With r²SCAN, quasi-harmonic to first order, we obtain for Li6BeO4 [P63mc] a thermal pressure coefficient αK_T at 300 K calculated with r²SCAN of 4.69 MPa/K, a coefficient of thermal expansion α_a in the a direction at 300 K calculated with r2SCAN of 15.8 ppm/°C, a linear thermal expansion coefficient along the b axis at 300 K (r2SCAN) of 15.8 ppm/°C and a thermal expansion coefficient along the c axis at 300 K calculated with r2SCAN of 20.3 ppm/°C.
Calculations on Li5SrMgBi2Sb [R3m] with HSE06+D3 yield an E_f of -0.80 eV/atom.
Calculations on BaBe8As2P4 [Immm] (temperature: 300) with Boltzmann equation in r²SCAN+rVV10 yield a mean fractional phonon linewidth ⟨Γ/ω⟩ at T = 300 K from vdW-corrected r²SCAN of 1.4 % and a relative coherence contribution to the lattice thermal conductivity at 300 K (BTE, r2SCAN) of 3.09 %.
Calculations on vanadium disilicide [Fddd] with r²SCAN yield a magnetic moment per atom of 0.00 μB/atom.
Calculations on ditantalum carbide [Pnnm] with r²SCAN yield an atomic volume of 13.8 Å³ per atom. As measured, Ta2C (P-3m1) has a volume of 13.77 Å³/atom (293 K, diffraction).
With r²SCAN+rVV10, we obtain for hafnium tritelluride [P2_1/m] a spin polarization of the current (negative for minority spin) of 0.00 %, a root mean square Fermi velocity of 6.90 10⁵ m/s, a lowest intraband plasma frequency over all polarization directions of 0.79 eV, a product of bulk resistivity and electron mean free path of 30.0 10⁻¹⁶ Ω m², a best-axis ρλ product of 13.7 10⁻¹⁶ Ω m² and a resistivity × electron MFP, worst axis of 320.0 10⁻¹⁶ Ω m².
Calculations on zinc polonide [F-43m] (temperature: 300) with r²SCAN+rVV10 yield a phonon thermal conductivity along the c axis at 300 K from r2SCAN Boltzmann transport calculations of 10.84 W/(m·K).
With PBEsol, we obtain for Ni6Be5Zn3 [P4/mmm] an electrical resistivity of a square nanowire 8 nm wide at 300 K of 19.9 micro-ohm cm.
With DD-r²SCANH with spin-orbit coupling, we obtain for AgCuHgZnBr6 [C2] a DD-r²SCANH E_g(min. direct) − E_g(fundamental) of 0.11 eV.
Calculations on Ta2AgB3 [Pmmn] with r²SCAN+rVV10 yield a K_0 of 225 GPa.
With r²SCAN, we obtain for Ti2Ta2O9 [I4_1/amd] an atomic volume of 12.7 Å³ per atom.
Calculations on thallous triiodide(01-11) surface [P-3c1] with r²SCAN+rVV10 (remark: perhaps lowered by a distortion) yield a surface energy per unit area of 0.23 J m⁻².
With r²SCAN+rVV10, we obtain for SnSbTe [P3m1] an E_f of -0.17 eV/atom.
Calculations on Tl2NiMnO6 [R3] with r²SCAN+U yield a calculated band-gap energy of 1.03 eV.
Calculations on LiSi2As3 [Cmc21] (temperature: 300) with Boltzmann equation in r²SCAN+rVV10 yield an average lattice thermal conductivity at 300 K (r2SCAN+rVV10) of 14.1 W/(m·K), a worst-direction phonon thermal conductivity k_ph at 300 K (Boltzmann transport, r2SCAN) of 13.44 W/(m·K), a lattice thermal conductivity anisotropy ratio κ_max/κ_min at 300 K (BTE, r2SCAN) of 1.14, a mean relative phonon linewidth at 300 K (BTE, r2SCAN) of 0.48 % and a relative coherence contribution to the lattice thermal conductivity at 300 K (BTE, r2SCAN) of 0.91 %.
Calculations on GaMoF6 [R-3] (temperature: 300) with Boltzmann equation in r²SCAN+U+rVV10 yield a mean fractional linewidth ⟨Γ/ω⟩ at T = 300 K from the r2SCAN+U phonon Boltzmann equation of 2.03 % and a relative contribution of phonon coherences to the lattice thermal conductivity at 300 K (BTE, r2SCAN+U) of 2.93 %.
With r²SCAN+rVV10, we obtain for LiAg3Sc4S8 [R-3m] a K_0 of 80 GPa.
Calculations on Mo2SiSe2S4 [P-3m1] with optB86b-vdW yield a DOS at E_F of 0.06 per eV per atom.
Calculations on bismuth iodate sulfate [P2_1/c] with r²SCAN+rVV10 yield an atomic volume of 12.8 Å³ per atom.
Calculations on Mg6SeS5 [C2/m] with r²SCAN yield an E_f of -1.63 eV/atom.
With r²SCAN, we obtain for ThFe4Sb12(310) surface [Im-3] (spin-unpolarized) (remark: may be polar) a surface energy per unit area of 1.08 J m⁻².
Calculations on BiScGaO4 [R-3m] with r²SCAN yield a transparency bandwidth above the lowest plasmon energy of 0.29 eV, a hyperbolic window width ΔE of 1.35 eV, a chroma √(a*² + b*²) of 22, a L* of 52, a red–green coordinate a* of -16 and a b* of 15.
Calculations on PtAu4 [I4/m] with G₀W₀@r²SCAN yield a hot-electron lifetime at 2 eV (G0W0) of 12.9 fs, a λ_IMFP of electrons at an energy of 2 eV (G0W0) of 18.3 nm, a λ_IMFP of electrons at an energy of 5 eV (G0W0) of 4.2 nm, a hot-hole lifetime at 2 eV (G0W0) of 5.9 fs and an inelastic scattering length of holes at 2 eV in the G0W0 approximation of 1.4 nm.
Calculations on ZnHfN2 [Pna2_1] with r²SCAN yield an E_f of -1.12 eV/atom.
With r²SCAN+rVV10, we obtain for NaB7N7(H2PO2) [P-1] an E_f of -1.39 eV/atom.
Calculations on Rb2Te2 [Pbam] with r²SCAN+rVV10 yield a ρ_calc of 4.54 g/cm³, a decomposition energy (negative if stable) of 27 meV per atom and a cohesion energy of 2.67 eV/atom.
Calculations on yttrium disulfide(001) surface [P4/nmm] with r²SCAN+rVV10 yield a work function of 5.50 eV.
Calculations on LaZn13 [Fm-3c] with r²SCAN yield an elastic shear modulus of 50 GPa and a Young's modulus E of 128 GPa.
Calculations on Al2Ge3O9 [Cm] with HSE06 yield an E_f of -2.19 eV/atom.
With MPB, on r²SCAN with the gap of HSE06, we obtain for SrAlTh2TaO9 [P2_1] a shortest wavelength with anomalous dispersion in a waveguide of 546 nm.
With r²SCAN+U, we obtain for Ba4Sr4PbFe4Hf2O16Br6 [Pmna] a calculated fundamental gap including spin–orbit effects of 1.61 eV.
With r²SCAN+rVV10, we obtain for the (21-30) surface of RbCuSe [P-6m2] a surface energy per unit area of 0.48 J m⁻².